Calculated properties

Formula & Space group & Case & Functional & Volume [Å³ per atom] & measured \\
\hline
Ni₃Cu₃InSn & Pmm2, orthorhombic & - & DFT (r2SCAN) & 15.0 & - \\
AgCoO₂ & R3̄m, rhombohedral & - & DFT-PBEsol & 10.4 & - \\
ordered SnS₀.₅Se₁.₅ & P3m1, trigonal & - & optB86b-vdW & 24.2 & - \\
InF3 & Pnma & - & PET-OMAD-S (machine-learned potential) & 11.6 & InF3 (R-3c): volume = 15.19 Å³/atom (diffraction) \\
TiTaNbCo₉ & P4mm, tetragonal & +1.6% equibiaxial strain in (100) & DFT-PBE & 12.0 & - \\
CuPt & Pm-3m & - & PET-MAD-S 1.6 (machine-learned potential) & 13.5 & - \\
m-HfO₂ & - & - & optB88-vdW & 11.7 & volume = 11.53 Å³/atom (diffraction) \\
PbTiO₂Te & I4mm, tetragonal & at 5 GPa & DFT-PBEsol & 16.4 & - \\
W & Im3̄m, cubic & - & DFT-PBEsol & 15.8 & volume = 15.85 Å³/atom (298 K, diffraction) \\
CuZn₃O₄ & Cm, monoclinic & - & DFT-PBEsol & 11.7 & - \\
CaLaPd₄Ge₄ & C2/m, monoclinic & under uniaxial strain of -1.5% in the [010] direction & PET-OMat-S (machine-learned potential) & 19.5 & - \\
HfAuGa & P6̄m2, hexagonal & +4.5% equibiaxial strain in (0001) & DFT-PBE & 19.3 & - \\
Li₂Zn₂AlSb & R3m, rhombohedral & under uniaxial strain of +2% in the [0001] direction & DFT (LDA) & 17.7 & - \\
CrNbN₂ & R3̄m, rhombohedral & at 20 GPa & SevenNet-l3i5 (machine-learned potential) & 9.1 & - \\
ordered Si₀.₅Ge₀.₅ & Cm, monoclinic & - & GFN1-xTB (tight binding) & 23.1 & - \\
TaNbO4 & Cmmm & - & SevenNet-0 (machine-learned potential) & 12.1 & - \\
Mg₂AgCd & Fm3̄m, cubic & under uniaxial strain of -1% in the [111] direction & PET-MAD-S 1.6 (machine-learned potential) & 18.9 & - \\
In2AlN3 & P-3m1 & +2.4% uniaxial strain along [11-20] & DFT-PBEsol & 11.3 & - \\
antifluorite Li₂S & - & - & PBE+D3(BJ) & 14.4 & volume = 15.62 Å³/atom (diffraction) \\
ordered InGa₀.₅Al₀.₅O₃ & P6̄m2, hexagonal & - & vdW-DF-C09 & 11.5 & - \\
Y₂GeSiO₇ & C2/m, monoclinic & under uniaxial strain of -2% in the [100] direction & DFT-PBEsol & 13.4 & - \\
ordered GaTe₀.₅Se₀.₅ & P3m1, trigonal & at 6 GPa & r2SCAN+D3(BJ) & 23.9 & - \\
WPF & P-6m2 & - & PBE+D3(BJ) & 14.7 & - \\
PtHgIn & P3m1, trigonal & P3m1 configuration, 33% heteroatomic pairs & optB88-vdW & 23.2 & - \\